Computed values

As measured, BeAl2O4 (Pnma) has a band gap of 9.0 eV (approximate value).
Q: What does G₀W₀@r²SCAN give for BeAl2O4 [Pnma] (on the r2SCAN structure)?
A: The computed lowest direct bandgap is 10.03 eV.

Q: What does r2SCAN meta-GGA give for Hf3Ge2 [P4/mbm]?
A: The cell volume per atom is 19 Å^3/atom.

Q: What does BLYP give for W3Eu2O12 [C2/c]?
A: The net spin moment is 0.7 μ_B/atom.

As measured, CaCO3 (R-3c) has a formation enthalpy of -1206.9 kJ/mol (calcite).
Q: What does r²SCAN0 give for calcite CaCO3?
A: The formation energy per atom is -2.5 eV atom⁻¹.

As measured, Ge3N4 (phase not stated) has a formation enthalpy of -15.1 kcal/mol (298 K).
Q: What does r²SCAN+D4 give for phenacite-type Ge3N4?
A: The formation energy per atom is -0.2 eV atom⁻¹.

When MnS2 (Pa-3) is measured, a = 6.11 Å (pyrite).
Q: What does r²SCAN+D3 give for hauerite (MnS2) [Pa-3] (remark: D3 may have made this false)?
A: The length of lattice vector a is 6.010 Å.

Task: estimate the r²SCANh result for delafossite InCuO2 (remark: the highest polar mode's).
Answer: zone-center transverse-optic mode frequency ωTO 624 cm-1

In the lab, MgV2O6 (C2/m) shows a formation enthalpy of -526.19 kcal/mol (298 K).
Q: What does DFT-LDA give for brannerite-type MgV2O6 [C2/m]?
A: The formation energy per atom is -2.7 eV atom⁻¹.

Experimentally, CoCO3 (R-3c) has a formation enthalpy of -172.39 kcal/mol (298 K).
Q: What does rVV10 give for spherocobaltite (CoCO3)?
A: The formation energy per atom is -1.2 eV atom⁻¹.

In the lab, Ni2SiO4 (Fd-3m) shows a formation enthalpy of -1390 kJ/mol (powder, 298.15 K).
Q: What does BEEF-vdW give for Ni2SiO4 spinel?
A: The formation energy per atom is -1.5 eV atom⁻¹.

Experimentally, SrCl2 (Fm-3m) has a = 6.98 Å (C1 (fluorite or antifluorite type)).
Task: estimate the optB88-vdW result for fluorite-type SrCl2 [Fm-3m].
Answer: length of lattice vector a 6.969 Å

When Pr2O3 (P-3m1) is measured, the band gap is 3.8 eV (hexagonal).
Q: What does CAM-B3LYP give for A-type Pr2O3 (r2SCAN-optimized structure) (remark: 4f levels left out)?
A: The computed band-gap energy is 8.4 eV.